Calculated properties

Task: estimate the GGA-PBE result for ordered Ba0.5Ca0.5ZnGe (space group P-6m2, No. 187).
Answer: ΔHf -0.48 eV atom⁻¹

Q: What does GGA-PBEsol give for MgLaAlO4 (space group I4mm, No. 107)?
A: The ΔHf is -2.56 eV atom⁻¹.

In experiments on GeO2 (P42/mnm), the formation enthalpy is -580.1 kJ/mol, or -2.004 eV/atom (298.15 K).
Q: What does r²SCAN give for rutile GeO2 (space group P42/mnm) (remark: doubtful: it includes the strain energy of another functional's geometry)?
A: The ΔHf is -1.86 eV atom⁻¹.

Task: estimate the GGA-PBEsol result for HgAl2S4 (space group Fd-3m).
Answer: ΔHf -0.88 eV atom⁻¹

Task: estimate the MACE-MPA-0 (machine-learned potential) result for Pb2ZrSnO6 (space group Pmm2, No. 25).
Answer: ΔHf -2.07 eV atom⁻¹

Q: What does rSCAN give for CdSnS2 (space group P4/nmm, No. 129) (remark: doubtful: it includes the strain energy of another functional's geometry)?
A: The ΔHf is -0.38 eV atom⁻¹.

Q: What does GGA-PBEsol give for GaAlS3 (space group Cm, No. 8)?
A: The ΔHf is -0.84 eV atom⁻¹.

Q: What does GGA-PBEsol give for ordered Mg0.5Zn0.5Sc2N2F2 (space group F-43m, No. 216) (remark: doubtful: it includes the strain energy of another functional's geometry)?
A: The ΔHf is -2.16 eV atom⁻¹.

Task: estimate the LDA result for HfZr2CN2 (space group I4mm, No. 107) (remark: doubtful: it includes the strain energy of another functional's geometry).
Answer: ΔHf -1.79 eV atom⁻¹

Task: estimate the PBE+D3(BJ) result for HfPt2S6 (space group C2/m).
Answer: ΔHf -0.83 eV atom⁻¹

When InN (P63mc) is measured, the formation enthalpy is -21 kJ/mol (wurtzite, 298 K).
Q: What does AM05 give for wurtzite indium nitride (space group P63mc, No. 186)?
A: The ΔHf is -0.08 eV atom⁻¹.

Task: estimate the SevenNet-0 (machine-learned potential) result for Mn3CuZn4 (space group Im-3m, No. 229).
Answer: ΔHf 0.07 eV atom⁻¹

Task: estimate the r²SCAN result for Cd4P2Se (space group P-6m2, No. 187).
Answer: ΔHf -0.22 eV atom⁻¹

Task: estimate the GGA-PBE result for Ba2OCl2 (space group Cmmm, No. 65).
Answer: ΔHf -2.46 eV atom⁻¹

When GeS (Pnma) is measured, the formation enthalpy is -0.358 eV/atom (298 K).
Task: estimate the revPBE result for GeS (space group Cmcm) (remark: doubtful: it includes the strain energy of another functional's geometry).
Answer: ΔHf -0.20 eV atom⁻¹

Q: What does PET-MAD-S 1.6 (machine-learned potential) give for HgPtAs2 (space group R3m)?
A: The ΔHf is 0.10 eV atom⁻¹.

Task: estimate the AM05 result for TaNb2CP2 (space group Cm, No. 8).
Answer: ΔHf -0.66 eV atom⁻¹

Q: What does RPBE give for ordered VTa0.5Nb0.5O4 (space group Imm2, No. 44) (moments aligned ferromagnetically) (remark: doubtful: it includes the strain energy of another functional's geometry)?
A: The ΔHf is -2.40 eV atom⁻¹.

Q: What does GGA-PBE give for Zn5S4Te (space group I-4m2)?
A: The ΔHf is -0.70 eV atom⁻¹.

Task: estimate the PET-OMat-S (machine-learned potential) result for TiMoCoAl (space group F-43m, No. 216).
Answer: ΔHf -0.02 eV atom⁻¹

Task: estimate the PBE+U result for Fe5ZnO8 (space group Cm, No. 8).
Answer: ΔHf -1.70 eV atom⁻¹

Q: What does LAK give for Co3PdSi4 (space group R3, No. 146) (remark: doubtful: it includes the strain energy of another functional's geometry)?
A: The ΔHf is -0.15 eV atom⁻¹.

Task: estimate the GGA-PBEsol result for NiCu (space group P-6m2, No. 187).
Answer: ΔHf 0.03 eV atom⁻¹

Task: estimate the r²SCAN result for Ca2HgH6 (space group I4/mmm, No. 139).
Answer: ΔHf -0.22 eV atom⁻¹

Task: estimate the GGA-PBE result for TiMg (space group P4/mmm, No. 123).
Answer: ΔHf 0.21 eV atom⁻¹

Q: What does GGA-PBEsol give for Sr2HfNbO6 (space group P4/mmm)?
A: The ΔHf is -3.16 eV atom⁻¹.

Q: What does GGA-PBE give for Hg2NaAlAs2 (space group Ibam, No. 72)?
A: The ΔHf is -0.16 eV atom⁻¹.

Q: What does PET-OMat-S (machine-learned potential) give for TaCrAl10 (space group P312, No. 149)?
A: The ΔHf is -0.13 eV atom⁻¹.

Q: What does GGA-PBE give for Sc2Cr3Si5 (space group Ibam, No. 72)?
A: The ΔHf is -0.42 eV atom⁻¹.

Q: What does r²SCAN give for ordered W0.75Mo0.25Te2 (space group P-6m2, No. 187) (remark: doubtful: it includes the strain energy of another functional's geometry)?
A: The ΔHf is -0.14 eV atom⁻¹.

Task: estimate the PBE+U result for Li6Ti2VF18 (space group P-3).
Answer: ΔHf -3.40 eV atom⁻¹

Q: What does revTPSS give for PbGe5 (space group I-4m2)?
A: The ΔHf is 0.16 eV atom⁻¹.